Within HSE, As5B4Ga [I-4] is found to have a computed Eg (direct) of 2.63 eV.

BaLuCdPSe2 [Cmcm] was studied in r2SCAN+rVV10, where its computed Eg (direct) equals 1.21 eV.

Within HSEsol, P3RbTh2 [P-3m1] is found to have a computed Eg (direct) of 1.40 eV, a computed Eg (with SOC) of 1.27 eV, a mass per unit volume of 6.16 g/cm3 and a formation energy with respect to competing phases of 48 meV atom⁻¹.

ordered InSe0.25S0.75 [P3m1] was studied in HSE, where its computed Eg (direct) equals 1.54 eV and its computed Eg (with SOC) equals 1.53 eV.

CaGeHf2O7 [Cmcm] was studied in HSEsol, where its computed Eg (direct) equals 6.21 eV, its computed Eg (with SOC) equals 6.06 eV, its mass per unit volume equals 7.93 g/cm3 and its formation energy with respect to competing phases equals -15 meV atom⁻¹.

Within HSE, BBeLiO4Sr [P31c] is found to have a computed Eg (direct) of 5.58 eV.

Within HSE, YAlSe2 [R-3m] is found to have a computed Eg (direct) of 1.27 eV and a computed Eg (with SOC) of 0.09 eV.

Pr4Ga2O9 [P21/c] was studied in HSE (remark: 4f levels left out), where its computed Eg (direct) equals 5.15 eV and its computed Eg (with SOC) equals 5.14 eV.

AlO4PrSr [I4mm] was studied in HSE (remark: 4f levels left out), where its computed Eg (direct) equals 4.91 eV.

Within HSEsol, ZnGa2SnN4 [Pc] is found to have a computed Eg (direct) of 2.24 eV, a computed Eg (with SOC) of 2.24 eV and a mass per unit volume of 6.53 g/cm3.

Cd2O8Sn2Ti [C2/m] was studied in HSE, where its computed Eg (direct) equals 3.44 eV and its computed Eg (with SOC) equals 3.42 eV.

LaLiTe2 [P3m1] was studied in HSE, where its computed Eg (direct) equals 2.73 eV and its computed Eg (with SOC) equals 2.00 eV.

Within HSE, cubic pyrochlore O7Pb2Ta2 is found to have a computed Eg (direct) of 2.65 eV.

Al2O5Ti [Pnma] was studied in HSE, where its computed Eg (direct) equals 5.78 eV.

B6O13Zn4 [I-43m] was studied in HSE, where its computed Eg (direct) equals 5.63 eV, its mass per unit volume equals 4.26 g/cm3 and its formation energy with respect to competing phases equals -31 meV atom⁻¹. Experimentally, it has a band gap of 5.71 eV (UV cutoff edge in transmission).

Ag2MoO4 [Pnma] was studied in HSE, where its computed Eg (direct) equals 3.09 eV and its computed Eg (with SOC) equals 3.06 eV. In the lab, Ag2MoO4 (Fd-3m) shows an optical gap of 3.38 eV (the highest of five samples, the lowest being 3.30 eV, at an unstated temperature, by diffuse reflectance, on a powder).